Computed values

With DFT (PBEsol), we obtain for K2CdHgCl6 (P4/mmm) (at 3 GPa) a mean atomic volume of 26 Å³ per atom.
With MACE-MPA-0 (machine-learned potential), we obtain for ordered W0.4Mo0.6N (P-6m2) (+1.6% [0001] uniaxial strain) a mean atomic volume of 10 Å³ per atom.
With DFT-LDA, we obtain for Bi (Fmmm) a mean atomic volume of 32 Å³ per atom. In the lab, Bi (R-3m) shows a volume of 35.39 Å³/atom (diffraction).
Calculations on Ba2SrHf3O9 (P4/mmm) with DFT (r2SCAN) yield a mean atomic volume of 14 Å³ per atom.
With DFT (PBEsol), we obtain for ordered NiGe0.5Si0.5 (P2_1/m) (at 7.5 GPa) a mean atomic volume of 12 Å³ per atom.
Calculations on RuCo2NiSi8 (C2/m) ((010) plane strained biaxially by +1%) with SevenNet-0 (machine-learned potential) yield a mean atomic volume of 14 Å³ per atom.
Calculations on TaVO4 (P-42_1m) (ferromagnetic) with DFT (PBEsol) yield a mean atomic volume of 11 Å³ per atom.
With EAM (force field), we obtain for CoNi5Al6 (P2/m) ((001) plane strained biaxially by -0.8%) a mean atomic volume of 11 Å³ per atom.